{"formula": "Zn3Hg3Se2Te4", "sg": "P3m1", "xc": "Stillinger-Weber (force field)", "K_0 [GPa]": 49}
{"formula": "PbSi9", "sg": "I-4m2, no. 119", "xc": "MACE-MPA-0 (machine-learned potential)", "K_0 [GPa]": 73}
{"formula": "Ge4N4OS", "sg": "Cm, no. 8", "xc": "MACE-MPA-0 (machine-learned potential)", "K_0 [GPa]": 74}
{"formula": "WSe2", "sg": "P6_3/mmc, no. 194", "case": "on the lattice of WS2", "xc": "rVV10", "K_0 [GPa]": 114, "lab value": "unstrained WSe2 (P63/mmc): bulk modulus = 72 GPa"}
{"formula": "AlN", "xc": "rSCAN", "K_0 [GPa]": 214, "lab value": "bulk modulus = 200 GPa (polycrystal, ultrasonic)"}
{"formula": "B2 LiMg", "xc": "PET-MAD-S 1.6 (machine-learned potential)", "K_0 [GPa]": 26}
{"formula": "TeO2", "sg": "P4_2/mnm, no. 136", "xc": "PBE", "K_0 [GPa]": 145, "lab value": "TeO2 (tetragonal, P41212): bulk modulus = 43.22 GPa (298 K, isothermal, Hill average from single-crystal constants, ultrasonic pulse)"}
{"formula": "rock-salt GdS", "xc": "MACE-MPA-0 (machine-learned potential)", "remark": "not the ground state", "K_0 [GPa]": 78, "lab value": "bulk modulus = 120 GPa"}
{"formula": "PtAu", "sg": "Pm-3m", "xc": "PBEsol", "K_0 [GPa]": 224}
{"formula": "Sn2GeSi3N8", "sg": "Pm, no. 6", "xc": "PET-OMAD-S (machine-learned potential)", "K_0 [GPa]": 164}
{"formula": "Sr2PbTiO6", "sg": "P4mm, no. 99", "xc": "SevenNet-l3i5 (machine-learned potential)", "K_0 [GPa]": 58}
{"formula": "In5As3Sb2", "sg": "R3m, no. 160", "xc": "MACE-MPA-0+D3(BJ) (machine-learned potential)", "K_0 [GPa]": 49}
{"formula": "Cu2GaAlO4", "sg": "C2/m", "xc": "MACE-MPA-0 (machine-learned potential)", "K_0 [GPa]": 148}
{"formula": "β-Sn3N4", "sg": "P63/m", "xc": "MACE-MPA-0 (machine-learned potential)", "K_0 [GPa]": 128, "lab value": "Sn3N4 (γ, spinel, Fd-3m): bulk modulus = 149 GPa (equation of state)"}
{"formula": "CuPTe2", "sg": "P-4m2, no. 115", "xc": "SevenNet-0 (machine-learned potential)", "K_0 [GPa]": 39}
{"formula": "Ni4GeSi3", "sg": "Pm, no. 6", "xc": "SevenNet-0 (machine-learned potential)", "K_0 [GPa]": 157}
{"formula": "GaAlP2", "sg": "P-4m2, no. 115", "xc": "PET-OMAD-S+D3(BJ) (machine-learned potential)", "K_0 [GPa]": 86}
{"formula": "NiAg3", "sg": "P4/mmm, no. 123", "xc": "PET-OMat-S (machine-learned potential)", "K_0 [GPa]": 105}
{"formula": "TiCo3O6", "sg": "R3", "xc": "MACE-MPA-0 (machine-learned potential)", "K_0 [GPa]": 148}
{"formula": "Mg2CdZnTe4", "sg": "Cm", "xc": "PET-OMAD-S (machine-learned potential)", "K_0 [GPa]": 38}
{"formula": "MoWAl", "sg": "I4mm, no. 107", "xc": "PET-OMat-S (machine-learned potential)", "K_0 [GPa]": 191}
{"formula": "cubic CsPbCl3", "xc": "r2SCAN", "K_0 [GPa]": 25, "lab value": "bulk modulus = 20.5 GPa (cubic perovskite, 323 K, adiabatic, from single-crystal constants, pulse ultrasonic elastic constants)"}
{"formula": "InGaSc2N4", "sg": "P-42m, no. 111", "xc": "PBE", "K_0 [GPa]": 139}
{"formula": "Ga2PAs", "sg": "P-4m2", "xc": "GFN1-xTB (tight binding)", "K_0 [GPa]": 63}
{"formula": "alpha-SrSi2", "xc": "r2SCAN", "K_0 [GPa]": 63, "lab value": "bulk modulus = 50.3 GPa (SrSi2 type)"}
{"formula": "Na3BiSe3", "sg": "P2_13, no. 198", "xc": "PET-OMAD-S (machine-learned potential)", "K_0 [GPa]": 22}
{"formula": "YScNi2Ga10", "sg": "Pmmm, no. 47", "xc": "MACE-MPA-0 (machine-learned potential)", "K_0 [GPa]": 88}
{"formula": "SnSiO4", "sg": "F-43m", "xc": "rigid-ion Morse (force field)", "K_0 [GPa]": 97}
{"formula": "In5GaAlN7", "sg": "R3m", "xc": "MACE-MPA-0 (machine-learned potential)", "K_0 [GPa]": 124}
{"formula": "MgZnSi2O6", "sg": "R3, no. 146", "xc": "SevenNet-0+D3(BJ) (machine-learned potential)", "K_0 [GPa]": 172}
{"formula": "PtCdSeTe", "sg": "P4/mmm", "xc": "PET-OMAD-S (machine-learned potential)", "K_0 [GPa]": 97}
{"formula": "K3Mo2Cl9", "sg": "P6_3/mmc, no. 194", "xc": "MACE-MPA-0+D3(BJ) (machine-learned potential)", "K_0 [GPa]": 16}